Simulation summary

Calculations on Ca1 Cu3 O4 (#65) (uniaxially strained by -1.5% along [010]) with optB88-vdW yield a total magnetic moment per atom of 0.06 μB/atom.

With LDA, we obtain for Hf1 Sn1 Te6 Zr1 (#156) a calculated VBM–CBM gap of 0.00 eV.

Calculations on Au2 Se3 Si1 (#36) (at the lattice parameters of Ag2SiSe3) with r2SCAN yield a conduction-band effective mass of 0.42 mₑ.

Calculations on Au3 C6 Co1 N6 (#162) with LDA yield a conduction-band effective mass of 1.51 mₑ.

With PBEsol, we obtain for Ta2Ag9Ni (P4/mmm) (on the lattice of Ta2Pt9Ni) (remark: doubtful) a maximum site-projected spin moment of 0.499 μB.

Calculations on Cu4 Ti3 (#139) ((001) biaxial strain, ε = +1.2%) with PET-OMat-S (machine-learned potential) yield an elastic strain energy of 2.540 meV per atom and a ⟨σ∥⟩ (tension positive) of 2.410 GPa.

Calculations on Xe (Fm-3m) (at 2 GPa) with r2SCAN+D3(BJ) yield a calculated VBM–CBM gap of 7.14 eV. As measured, Xe (fcc, Fm-3m) at ambient pressure has a band gap of 9.3 eV.

With PET-MAD-S 1.6+D3(BJ) (machine-learned potential), we obtain for hexagonal ZnTe (#186) (remark: without LO-TO splitting) a highest-frequency Γ mode without LO–TO splitting of 186 1/cm. In the lab, ZnTe (zinc blende, F-43m) shows a highest zone-centre phonon of 177 cm⁻¹ (single crystal, 300 K, off-resonance Raman).

Calculations on Ge5 S5 Sn1 Te1 (#156) with PBEsol yield a calculated VBM–CBM gap of 0.00 eV.

Calculations on B1 Ga4 In3 Sb8 (#156) (uniaxially strained by +1.2% along [11-20]) with PET-MAD-S 1.6 (machine-learned potential) yield an elastic strain energy of 0.835 meV per atom and a σ (uniaxial, tension positive) of 0.772 GPa.

Calculations on Mn1 Ni8 Pt2 (#12) with HSE06 yield a density of electronic states g(E) within roughly 0.4 eV on either side of the Fermi level of 0.344 states/eV per atom, a spin polarization ratio near the Fermi energy of -37.61 % and a maximum site-projected spin moment of 3.912 μB.

With HSE06, we obtain for S2 Se2 Sn7 Te3 (#12) (at the lattice parameters of Pb7S2Se2Te3) a calculated VBM–CBM gap of 0.18 eV.

Calculations on Pb3SeTe2 (I4/mmm) with HSEsol yield a calculated VBM–CBM gap of 0.79 eV.

Calculations on Cd1 Pb4 Se2 Te3 (#160) (at the lattice parameters of Hg4CdSe2Te3) with PBEsol yield a calculated VBM–CBM gap of 0.19 eV.

With MS-B86bl, we obtain for Ni4 Ru1 Ta1 (#216) a calculated VBM–CBM gap of 0.00 eV.

With rev-vdW-DF2, we obtain for CBr4 phase II (at a pressure of 8 GPa) (remark: without LO-TO splitting) a highest-frequency Γ mode without LO–TO splitting of 638 1/cm.

Calculations on bcc Ta with LAK yield a density of electronic states g(E) within roughly 0.2 eV on either side of the Fermi level of 1.275 states/eV per atom and a mean magnitude of the group velocity on the Fermi surface of 5.779 10⁵ m/s.

Calculations on Ni3 Pt2 Si4 (#156) with PET-OMat-S (machine-learned potential) yield a minimum optical phonon frequency ω_min at the Γ point (imaginary modes negative) of 58.61 1/cm.

Calculations on C4 Hf1 Ti2 (#71) with r2SCAN yield a calculated VBM–CBM gap of 0.00 eV.

Calculations on Al1 Cu1 S1 Se1 (#7) (ordered P1 structure with 50% unlike-atom pairs) with HSE06 yield a calculated VBM–CBM gap of 2.75 eV.

Calculations on Nb9Cu (Cmmm) with GAM yield a density of electronic states g(E) within roughly 0.2 eV on either side of the Fermi level of 1.353 states/eV per atom.

Calculations on Cr1 Pt4 (#87) with WC (remark: not the ground state) yield a density of electronic states g(E) within roughly 0.2 eV on either side of the Fermi level of 1.508 states/eV per atom, a spin polarization ratio near the Fermi energy of 21.17 % and a maximum site-projected spin moment of 2.315 μB.

With r2SCAN+D3(BJ)+SOC, we obtain for C4H12F4O2S2Sn2 (#2) a calculated minimum direct energy gap of 4.659 eV.

Calculations on Ba1 O3 Rh1 (#194) with r2SCAN yield a R at 589 nm of 17.76 %, a 589 nm refractive index of 2.445 and a 193 nm refractive index of 1.418.

With PBEsol, we obtain for Ba2TiSnO6 (Fm-3m) (-2.25% biaxial strain in the (001) plane, other dimensions held) (remark: without LO-TO splitting) a highest-frequency Γ mode without LO–TO splitting of 815 1/cm.

Calculations on Cr2Nb2C3 (C2/m) with MACE-MPA-0 (machine-learned potential) yield a minimum optical phonon frequency ω_min at the Γ point (imaginary modes negative) of 166.6 1/cm.

With rVV10, we obtain for C1 Cl3 F3 Si1 (#12) (at a pressure of 3 GPa) an atomic volume of 17.3 Å³ per atom. In the lab, C1 Cl3 F3 Si1 (C2/m) at ambient pressure shows a volume of 21.24 Å³/atom (diffraction).

With vdW-DF-cx+U, we obtain for Ca2 Mn1 O6 Sb1 (#12) (sheared by +3.6% between the [001] and [010] axes) (remark: not the ground state) a calculated VBM–CBM gap of 1.28 eV.

Calculations on C1 Hf1 (#225) (at the lattice parameters of TiC) with optB88-vdW yield a calculated VBM–CBM gap of 0.00 eV.

Calculations on In2SeS (R3m) with rev-vdW-DF2 yield a bulk modulus K of 27 GPa.

With PBEsol, we obtain for Bi1 Cu1 Sb1 Sn1 (#6) a formation energy from the elements of 0.19 eV/atom.

With HSE06, we obtain for CaZrIrAl (F-43m) a calculated minimum direct energy gap of 1.973 eV.